Computed values

| Formula | Space group | System | Functional | Remark | Average volume per atom [A^3/atom] | experiment |
|---|---|---|---|---|---|---|
| AlSc2Y3N6 | Cm, monoclinic | (100) in-plane biaxial strain of +1.6% | MACE-MPA-0 (machine-learned potential) | - | 13 | - |
| GeSi2O6 | C222 | +1.2% biaxial strain in the (001) plane | GGA-PBEsol | - | 15 | - |
| RuGa | Pnma | - | PET-OMAD-S (machine-learned potential) | - | 14 | RuGa (Pm-3m): volume = 13.64 Å³/atom (diffraction) |
| CdZnSSe | R3m | - | GGA-PBEsol | - | 23 | - |
| SnIn3 | Cmmm, orthorhombic | (010) in-plane biaxial strain of +0.75% | r²SCAN | - | 27 | - |
| Ga4Hg11P4Cl16 | C2/m, monoclinic | uniaxially strained by +2% along [001] | DFT-LDA | - | 27 | unstrained Ga4Hg11P4Cl16 (C2/m): volume = 29.07 Å³/atom (293 K, diffraction) |
| RuNbN2 | Pmm2 | - | PET-OMAD-S (machine-learned potential) | - | 11 | - |
| ScNi3 | Pm-3m | - | PET-OMat-S (machine-learned potential) | - | 13 | - |
| Ga2Zn4O7 | P6_3/mmc, hexagonal | - | SevenNet-l3i5 (machine-learned potential) | - | 12 | - |
| romarchite (SnO) | - | initial space group Cmce | r2SCAN+D3(BJ)-ATM | - | 17 | volume = 17.48 Å³/atom (diffraction) |
| SnRbClI2 | P4/mmm, tetragonal | under 4 GPa | MACE-MPA-0+D3(BJ) (machine-learned potential) | - | 36 | - |
| Al2CuAg | Pmm2, orthorhombic | - | PET-MAD-S 1.6 (machine-learned potential) | - | 15 | - |
| rock-salt ZnO | Fm-3m | -1% biaxial strain in the (110) plane | GGA-PBE | - | 10 | unstrained ZnO (P63mc): volume = 11.90 Å³/atom (293 K, diffraction) |
| SnGeSeTe | Amm2, orthorhombic | (001) in-plane biaxial strain of -0.75% | GGA-PBEsol | - | 26 | - |
| Bi2RuAlO6 | P4/mmm | - | GGA-PBE | - | 12 | - |
| Ti2SrBaO6 | Amm2, orthorhombic | - | rigid-ion Morse (force field) | doubtful | 12 | - |